- Ag2I3 (R-3c), at 4.5 GPa: GFN1-xTB (tight binding) V/N 29 Å3/atom
- tetragonal TiPbO2Te (I4mm, No. 107): r²SCAN+rVV10 V/N 18 Å3/atom
- trigonal CaGe2 (P-3m1, No. 164): DFT (PBE) ρ 4.324 g/cm³, average nearest-neighbor distance ⟨d_NN⟩ 2.733 Å, lattice parameter a 4.059 Å, c 4.988 Å, average of the 6 shortest interatomic distances from the Ca site 3.059 Å
- tetragonal CsGeFI2 (P4/mmm, No. 123): rev-vdW-DF2 formation energy from the elements -1.5 eV/atom
- anatase-type SnO2: GW (G₀W₀@PBE) calculated direct band gap 3.050 eV; vs experimental value: SnO2 (tetragonal, P42/mnm): band gap 3.6 eV
- tetragonal TiSrN2 (P4/nmm, No. 129): AM05 calculated direct band gap 0.679 eV; vs experimental value: band gap 1.63 eV (polycrystal, optical absorption edge)
- rhombohedral AlTiBi2O6 (R3, No. 146): RPBE (remark: doubtful: it includes the strain energy of another functional's geometry) formation energy from the elements -1.8 eV/atom
- In5B2N7 (R3m): GFN1-xTB (tight binding) V/N 14 Å3/atom
- orthorhombic Sn4SSe3 (Pmm2, No. 25): DFT-LDA (remark: doubtful: it includes the strain energy of another functional's geometry) formation energy from the elements -0.4 eV/atom
- cubic VAgO3 (Fd-3m, No. 227): HSE06 hybrid DFT calculated band-gap energy 1.9 eV
- monoclinic NiCoFe2 (P2/m, No. 10): DFT (PBEsol) lattice parameter a 2.411 Å, b-axis lattice constant 3.932 Å, c 4.658 Å, ρ 8.751 g/cm³, average nearest-neighbor distance ⟨d_NN⟩ 2.401 Å, β (conventional cell) 99.79 deg
- orthorhombic Ru3IrO8 (Cmmm, No. 65): GFN1-xTB (tight binding) V/N 11 Å3/atom
- wurtzite GaP (P63mc), +2.4% uniaxial strain along [11-20]: r2SCAN meta-GGA calculated band-gap energy 1.4 eV; vs experimental value: GaP (P63mc): band gap 2.19 eV (nanostructure, film, 10 K, photoluminescence excitation)
- rhombohedral Mo3WO8 (R-3, No. 148): MACE-MPA-0 (machine-learned potential) V/N 12 Å3/atom
- tetragonal NbLaO4 (I41/a, No. 88), at 6 GPa: PET-MAD-S 1.6 (machine-learned potential) (remark: without LO-TO splitting) highest-frequency Γ mode without LO–TO splitting 772 cm^-1; vs experimental value: NbLaO4 (C2/c): highest zone-centre phonon 803 cm⁻¹ (at room temperature, by Raman spectroscopy, on a polycrystal)
- cubic AlCo2W (Fm-3m, No. 225), spin-unpolarized: DFT-LDA (remark: doubtful) near-Fermi-level density of states (DOS, window half-width ≈ 0.4 eV) 1.291 states/eV per atom